First-principles data

## hafnium ditelluride (P-3m1, trigonal)
vdW-DF-cx results
calculated density: 8.29 g/cm³
formation energy ΔE_cp relative to the most competing phases: -81 meV/atom
Fermi-level density of states: 0.30 per eV per atom

## CdZnAlSbTe2 (Cm, monoclinic)
DD-r2SCANH with spin-orbit coupling results
calculated E_gap: 1.88 eV

## Na4Cu3FeO8 (sodium copper iron oxide) (R-3m, rhombohedral)
r2SCANh results
formation enthalpy: -1.29 eV atom⁻¹

## two-layer pseudowollastonite (calcium metasilicate)
HSE06 results
magnetic moment: 0.00 μ_B/atom

## Sr3ThSe7 (Imm2)
HSE06 results
calculated E_gap: 1.41 eV

## Li5AlO4 (Pmmn)
HSE06 results
calculated E_gap: 6.79 eV

## CoPtF6 (cobalt platinum fluoride) (R-3, rhombohedral)
r2SCAN results
r2SCAN BTE mean free path Λ_50 at 50% thermal conductivity accumulation at 300 K: 33.9 nm
Γ_4ph/Γ_total of heat-carrying phonons at 300 K (r2SCAN, BTE): 8.0 %

## Sc2GeN (P63/mmc, hexagonal)
r2SCAN results
magnetic moment: 0.00 μ_B/atom

## CdAl4As4Se (R3m, rhombohedral)
r2SCAN results
magnetic moment: 0.00 μ_B/atom

## GaCrO3 (gallium chromium oxide) (C2/c, monoclinic)
r2SCAN+U results
formation enthalpy: -2.18 eV atom⁻¹

## RePd3 intermetallic (C2/m, monoclinic)
r2SCAN+rVV10 results
bulk elastic modulus: 231 GPa

## RaMg2Sb2O8 (R-3, rhombohedral)
r2SCAN results
calculated E_gap: 2.92 eV

## AgGaSeS (Cc)
derived from AMSET without the carriers' screening of phonons (r2SCAN's bands fitted to HSE06's, with spin-orbit coupling), and from the phonons' Boltzmann equation (r2SCAN+rVV10) results
peak n-type ZT at 600 K with the lattice thermal conductivity scaled from 300 K: 0.6

## Cr8O21 (chromium oxide) (P-1, triclinic)
r2SCAN+U results
calculated Kane energy parameter of the lowest vertical band-to-band transition: 0.01 eV
calculated absorption onset offset E_onset − E_g: 0.06 eV
birefringence value (Δn) at λ = 589 nm: 0.467
real refractive index (589 nm): 2.88

## MgCd2Te3 (magnesium cadmium telluride) (Cc, monoclinic)
DD-RSH-CAM with spin-orbit coupling results
calculated E_g^dir − E_g (DD-RSH-CAM): 0.00 eV

## CaRh2O4 (calcium rhodium oxide) (Pnma, orthorhombic)
r2SCAN0 results
volume per atom: 10.6 Å³/atom
observed: volume = 10.48 Å³/atom (diffraction)

## LaAgSi2 (Cmcm)
r2SCAN results
root-mean-square band velocity at E_F: 6.18 10⁵ m/s
ω_p,a: 3.32 eV
b-axis plasma energy ħω_p: 3.41 eV
plasma energy along the c direction: 4.03 eV

## Ni3Cu (I4/mmm)
r2SCAN results
volume per atom: 10.7 Å³/atom

## monoclinic indium vanadate (C2/m, monoclinic)
r2SCAN, on the structure from HSE06, of the electrons alone, at long wavelengths results
index of refraction computed with r²SCAN: 1.951
Δn (r2SCAN): 0.015

## CdSnF6 (cadmium tin fluoride) (R-3, rhombohedral), temperature: 300
Boltzmann equation in the hybrid HSE06 results
remark: relaxed again to an a axis 8% longer than its try's
average κ_L at 300 K (HSE06, BTE): 1.27 W/m-K
κ_L along the lowest-κ_L direction (HSE06, 300 K): 1.17 W/m-K
ratio of the largest to the smallest principal lattice thermal conductivity at 300 K calculated with the HSE06 hybrid functional: 1.25
mean fractional phonon linewidth ⟨Γ/ω⟩ at T = 300 K from HSE06: 7.4 %
κ_C/(κ_P + κ_C) at 300 K (phonon BTE, HSE06): 25.92 %

## HfFeGe (hafnium iron germanide) (P-62m, hexagonal), (10-11)-oriented surface
r2SCAN results
surface energy: 2.09 J/m²

## ordered TiGe0.5Si1.5 (C2221, orthorhombic)
r2SCAN, from the optical spectrum results
free-carrier plasma energy: 5.15 eV

## Cd2ZnSe3 (Cmc21), temperature: 900, bands: hse06, carriers: electrons, doping: 19
AMSET without the carriers' screening of phonons (r2SCAN's bands fitted to HSE06's, with spin-orbit coupling) results
electron mobility at 900 K (AMSET): 95 cm²/(V s)
μ_e (AMSET, 900 K, second-best axis): 97 cm²/(V s)
Fröhlich scattering fraction for electrons in the impurity-free crystal at 900 K: 95 %
intrinsic electron–polar-phonon scattering rate at 900 K: 120.5 per ps
electron mobility at n = 10¹⁹ cm⁻³ and 900 K (AMSET): 78 cm²/(V s)
AMSET n-type conductivity at 900 K for n = 10¹⁹ cm⁻³: 125 S/cm

## NaSn3Se4 (sodium tin selenide) (I4/mmm, tetragonal)
r2SCAN+rVV10 results
calculated density: 5.70 g/cm³
formation energy ΔE_cp relative to the most competing phases: 19 meV/atom
cohesive energy: 3.43 eV atom⁻¹
Fermi-level density of states: 0.35 per eV per atom

## RbNaTe (rubidium sodium telluride) (P4/nmm, tetragonal)
r2SCAN's bands fitted to HSE06's (with spin-orbit coupling) results
HSE06+SOC band gap of the bands used: 2.76 eV

## Cu4MnTe4 (copper manganese telluride) (I-42m, tetragonal)
r2SCAN results
calculated E_gap: 0.00 eV

## Ho2Cu4GaSi3 (holmium copper gallium silicide) (P4mm, tetragonal)
PBEsol results
ρ(300 K): 10.7 micro-ohm cm

## Ti4GeC3 MAX phase, (10-12)-oriented surface
r2SCAN results
surface energy: 2.37 J/m²

## Ca2NiRhSn2 intermetallic (Pmc21, orthorhombic)
r2SCAN results
calculated density: 6.21 g/cm³
formation energy ΔE_cp relative to the most competing phases: 13 meV/atom
cohesive energy: 4.08 eV atom⁻¹
Fermi-level density of states: 0.49 per eV per atom

## SrTb2Se4 (strontium terbium selenide) (Pnma, orthorhombic)
r2SCAN results
calculated density: 6.10 g/cm³
formation energy ΔE_cp relative to the most competing phases: -23 meV/atom
observed: density = 6.14 g/cm³ (CaFe2O4 type, X-ray density)

## MgBe2Se3 (magnesium beryllium selenide) (Cc, monoclinic)
r2SCAN+rVV10 results
calculated density: 3.91 g/cm³
formation energy ΔE_cp relative to the most competing phases: 53 meV/atom
cohesive energy: 4.01 eV atom⁻¹

## mayenite electride (Ca6Al7O16)
Meep, on r2SCAN results
extinction ratio of the wire-grid polariser at a wavelength of 193 nm: 2.1 dB
wire-grid polarizer transmittance at 193 nm: 83 %